Simulation summary

BaFe₂Se₃ (Pmc2₁); r2SCAN+rVV10; dE_g/dP: -38.6 meV/GPa; calculated ∂Eg/∂(ln V): 1.49 eV; calculated logarithmic volume derivative of the minimum direct bandgap: 1.36 eV; d ln M/d ln V: 0.20; inverse volume compressibility: 38.8 GPa [observed: BaFe2Se3 (Pnma): bulk modulus = 33 GPa (powder, synchrotron X-ray diffraction in a diamond anvil cell with helium)]